Computed values

| Compound | Space group | Case | experimental value | Functional | Remark | Result |
|---|---|---|---|---|---|---|
| (112̄0) rhombohedral InGaAsBi surface | R3m | d_slab = 11.0 Å | - | PBEsol+D3(BJ) | - | ionization potential 4.40 eV |
| monoclinic VSnS₃Se | P2₁/m | sheet, 2-layer | - | LDA | - | density of states within about 0.2 eV of the Fermi level 0.549 states/eV per atom; spin polarisation near the Fermi level 21.59 %; largest spin moment on one atom 0.523 μB |
| trigonal In₃Al₃PAs₅ | P3m1 | neutral As_In defect (site 3 of 3), 36-atom host supercell, chemical potentials taken from the elemental phases | - | GGA-PBE | - | formation energy 1.34 eV |
| triclinic InGaAl₆B₄As₁₂ | P1 | - | - | RPBE | - | hole mass (harmonic mean over directions) 0.175 m_e |
| (101̄0) rhombohedral LaYO₃ surface | R32 | d_slab = 5.2 Å | - | GGA-PBEsol | - | electron affinity 1.79 eV |
| (100) monoclinic Si₅C₃Ge₂ surface | C2 | d_slab = 7.6 Å | - | r²SCAN | doubtful: the cells may differ in a second way, such as a distortion that only some of them made, so their differences needn't come from the stated change | ionization potential 4.49 eV |
| InGaAlN3 | Cm | neutral Ga vacancy (site 2 of 2), 36-atom cell, from the pure elements | - | PET-OMat-S (machine-learned potential) | - | formation energy 7.17 eV |
| hexagonal Ti₃Cr₂MoN₆ | P6̄ | - | - | GGA-PBEsol | - | net magnetic moment 0.04 μB per atom |
| monoclinic Y₂TaNbO₈ | C2 | N_O defect (site 1 of 4), 1/16 substitution | - | r²SCAN | - | net spin moment of the cell 1 μB; largest spin moment on one atom 0.583 μB |
| rhombohedral SiC | R3m | In_Si defect, +2% biaxial strain in the (111) plane, 1/16 doping | - | GGA-PBEsol | - | lattice constant a 3.144 Å; lattice constant c 7.596 Å; mean distance from the doped site to its 4 nearest neighbours 2.148 Å; change in volume per atom 1.018 % |
| tetragonal BaCaW₂O₈ | I4̄ | - | - | PET-OMat-S (machine-learned potential) | - | bulk modulus 61 GPa |
| trigonal WSiC₂ | P3m1 | - | - | r²SCAN | - | density of states within about 0.4 eV of the Fermi level 0.278 states/eV per atom |
| orthorhombic TiO₂ | Pnma | - | TiO2 (anatase, I41/amd): smallest direct gap = 3.5 eV | HSE | - | computed smallest direct gap 4.688 eV |
| ScAlO3 | R3c | (11-20) surface, 10.1 Å film | - | RPBE | - | electron affinity 2.49 eV |
| Ti4CN3 | P-3m1 | neutral N vacancy (site 2 of 2), 32-atom cell, from the pure elements | - | PW91 | doubtful: it includes the strain energy of another functional's geometry | formation energy 3.68 eV |
| GeBi2Sb2Te7 | P3m1 | P substituting for Te (site 6 of 7), 14.3% P | - | rev-vdW-DF2 | - | lattice constant a 4.239 Å; lattice constant c 23.31 Å; mean distance from the doped site to its 6 nearest neighbours 2.920 Å; change in volume per atom -6.928 % |
| orthorhombic GaBNP | Pmn2₁ | Mn_B defect, 1/8 substitution | - | r²SCAN | - | net spin moment of the cell 4 μB |
| (0001) hcp Cu surface | - | d_slab = 14.9 Å | Cu (Fm-3m): mean surface energy = 1.67 J/m² | GGA-PBE | - | surface energy 1.24 J/m² |
| Mg2VBr6 | P-31m | - | - | MACE-MPA-0+D3(BJ) (machine-learned potential) | - | formation energy -1.46 eV per atom |
| (101̄0) rhombohedral Y₂CO surface | R3̄m | d_slab = 4.0 Å | - | GGA-PBE | doubtful: it includes the strain energy of another functional's geometry | surface energy 1.84 J/m² |
| (010) beta-TaNO surface | P2₁/c | d_slab = 10.1 Å | - | GGA-PBE | - | mean distance to the nearest neighbour 1.995 Å; distance between the film's outermost nuclei 9.080 Å; shortest distance between two atoms 1.900 Å |
| orthorhombic ordered GaP₀.₂₅As₀.₇₅ | Pmm2 | neutral As_P defect, 32 atoms per supercell | GaP0.25As0.75 (alloy, F-43m): band gap = 1.72 eV (film, photoluminescence) | PBE0@PBE | - | computed widest gap near the Fermi level 2.231 eV; computed gap between filled and empty levels 2.231 eV |
| trigonal ordered W₀.₅Mo₀.₅S₂ | P3̄m1 | P_S defect (site 3 of 4), 1/32 substitution | - | r2SCAN+D3(BJ) | - | lattice constant a 3.176 Å; lattice constant c 24.53 Å; mean distance from the doped site to its 3 nearest neighbours 2.407 Å; change in volume per atom -0.441 % |
| BiSbTe3 | R3m | sheet, 3 layers | - | PBE+D3(BJ) | doubtful | electron affinity 4.45 eV |
| Ga4Al3As7 | P1 | - | - | SCAN | - | computed widest gap near the Fermi level 1.613 eV; computed gap between filled and empty levels 1.613 eV |
| tetragonal Mg₂SnSiN₄ | I4̄ | neutral Si_Sn defect, 32 atoms per supercell | - | HSE06@PBE | - | computed widest gap near the Fermi level 3.366 eV; computed gap between filled and empty levels 3.366 eV |
| tetragonal ordered Si₀.₅Sn₀.₂₅Ge₀.₂₅ | P4̄m2 | neutral Ge_Si defect, 32 atoms per supercell | - | r2SCANh | - | computed widest gap near the Fermi level 0.665 eV; computed gap between filled and empty levels 0.665 eV |
| hexagonal PbBr₂ | P6₃mc | sheet, 1 monolayer | - | rVV10 | doubtful | hole mass (harmonic mean over directions) 1.604 m_e |
| WMo3S8 | P-6m2 | neutral W vacancy, 48-atom cell, from the pure elements | - | PET-OMAD-S+D3(BJ) (machine-learned potential) | - | formation energy 6.18 eV |
| TaWMoP3 | P3m1 | neutral W vacancy, 24-atom cell, from the pure elements | - | PET-OMat-S (machine-learned potential) | - | formation energy 1.93 eV |
| rhombohedral InGaSSe | R3m | - | - | LDA | - | mean electron effective mass 0.10 electron masses |
| (100) tetragonal ordered Si₁.₅Ge₀.₅C surface | I4̄m2 | d_slab = 8.2 Å | - | GGA-PBEsol | - | work function 4.53 eV |